Calculated properties

We ran rev-vdW-DF2 on HfTe2 (P6_3/mmc, hexagonal) and found that its calculated VBM–CBM gap is 0.00 eV. When HgZnSnS4 (I-4, tetragonal) (-4.5% strain along [110], no Poisson relaxation) is calculated with GGA-PBEsol, the calculated VBM–CBM gap is 1.04 eV. We ran DFT-LDA on ferroelectric LiNbO3 (R3c) and found that its calculated VBM–CBM gap is 3.32 eV. In the lab, LiNbO3 (R3c) shows an optical gap of 3.8 eV (single crystal, approximate, absorption edge at 330 nm). We ran HSE06@PBE on anti-CdCl2-type Cs2O (R-3m, rhombohedral) ((0001) biaxial strain, ε = +2.4%) and found that its calculated VBM–CBM gap is 2.26 eV. As measured, Cs2O (R-3m) has a band gap of 2.0 eV (n-type). We ran mBJ on InGaSe3 (P63/mmc) (remark: doubtful: so small a gap may close between the k-points) and found that its calculated VBM–CBM gap is 0.02 eV. When PbLaFe2O6 (R32) is calculated with SCAN, the calculated VBM–CBM gap is 0.00 eV. We ran r²SCAN on RuNiSnSi (Pmn21) (+2.4% biaxial strain in the (100) plane) and found that its calculated VBM–CBM gap is 0.00 eV. We ran GW (G₀W₀@PBE) on ScGe2SbTe5 (P3m1, trigonal) and found that its calculated VBM–CBM gap is 0.56 eV. We ran AM05 on Li3AlAs2Mo2O14 (P-1, triclinic) (ε_[001] = -1.2%, uniaxial) and found that its calculated VBM–CBM gap is 2.68 eV. When Pt2SeTe3 (P-1, triclinic) is calculated with r²SCAN, the calculated VBM–CBM gap is 0.00 eV. When Ge2Si5C5 (Cm) is calculated with r²SCAN, the calculated VBM–CBM gap is 0.00 eV. When BaTiO3 (Amm2, orthorhombic) (under 10 GPa pressure) is calculated with DFT-LDA, the calculated VBM–CBM gap is 1.85 eV. Experimentally, BaTiO3 (P4mm) at ambient pressure has a band gap of 3.2 eV. When Sn2HfTiO6 (Amm2, orthorhombic) is calculated with r²SCAN, the calculated VBM–CBM gap is 2.23 eV. When NaCl-type SnAs (shear strain of +2.4% between the [110] and [001] directions) is calculated with GGA-PBEsol, the calculated VBM–CBM gap is 0.00 eV. We ran HSE on monoclinic InSe (C2/m) and found that its calculated VBM–CBM gap is 1.15 eV. In experiments on InSe (phase not stated), the band gap is 1.27 eV (single crystal, n-type, long-wavelength photoresponse cut-off, photocurrent spectrum cut-off). We ran r²SCAN on MoNi (P4/mmm, tetragonal) ((001) biaxial strain, ε = +1.6%) and found that its calculated VBM–CBM gap is 0.00 eV.